First-principles data

WMoS2Se2 [P-3m1] by PBE+D3(BJ) => atomic volume 19 Å^3/atom
hexagonal AsBiI2Pb [P-6m2, #187] by optB88-vdW => lowest Γ-point phonon frequency excluding acoustic modes (imaginary reported as negative) -49.87 cm-1
trigonal MoW2 [P-3m1, #164], +3% isotropic strain within the (0001) plane by PET-MAD-S 1.6 (machine-learned potential) => E(ε) − E(0) 34.63 meV atom⁻¹, average in-plane stress (tensile positive) 11.57 GPa
wurtzite AlN by DFT-LDA => atomic volume 10 Å^3/atom; vs expt.: volume 10.43 Å³/atom (diffraction)
monoclinic AlB5N3P3 [C2, #5] by PBE+D3(BJ) => hole effective mass m_h* harmonically averaged over directions 0.543 mₑ
HfTi7Si7Ge [Pm], at 1.5 GPa by MS2 => near-Fermi-level density of states (DOS, window half-width ≈ 0.4 eV) 0.360 states/eV per atom
tetragonal As2Ni4V [P4_2/mnm, #136] by GGA-PBE => magnetic moment per atom 0.0 μB/atom
orthorhombic K2S3 [Cmc2_1, #36] by r2SCAN+D3(BJ)-ATM => static dielectric constant ε_0 7